Calculated properties

With B3LYP, we obtain for CuPt-ordered In₀.₅Ga₀.₅Sb in R3m a computed band gap of 0.00 eV. In experiments on In0.5Ga0.5Sb (alloy, F-43m), the band gap is 0.34 eV. Calculations on Zn3SSeTe in P3m1 (-0.75% biaxial strain in the (0001) plane) with LDA (remark: doubtful: the gap is so narrow that the bands may be crossed or inverted) yield a computed band gap of 0.14 eV. Calculations on orthorhombic boron nitride (BN) in Fmm2 (-3% uniaxial strain along [001]) with GW (G0W0@PBEsol) yield a computed band gap of 5.16 eV. In experiments on unstrained BN (h-BN, P63/mmc), the band gap is 5.9 eV (approximate). Calculations on LiHfZr2 in Pmm2 (at 6 GPa) with GGA-PBEsol yield a computed band gap of 0.00 eV. Calculations on orthorhombic aluminum niobate (AlNbO₄) in Imm2 (+3% biaxial strain in the (001) plane, other dimensions held) with GLLB-SC yield a computed band gap of 6.20 eV. Calculations on tetragonal hafnium cobalt nickel silicide HfCoNiSi₂ in I4̄m2 (+0.75% shear strain between [100] and [001]) with GGA-PBEsol yield a computed band gap of 0.00 eV. Calculations on trigonal InAl₂P₂As in P3m1 (+2.25% shear strain between [1-100] and [11-20]) with HSEsol yield a computed band gap of 1.23 eV. With AM05, we obtain for tetragonal calcium ruthenium trioxide (CaRuO₃) in I4/mcm (on the lattice of SrRuO3) a computed band gap of 0.00 eV. Experiment gives unstrained CaRuO3 (Pnma) a band gap of 0 eV (a metal, no gap).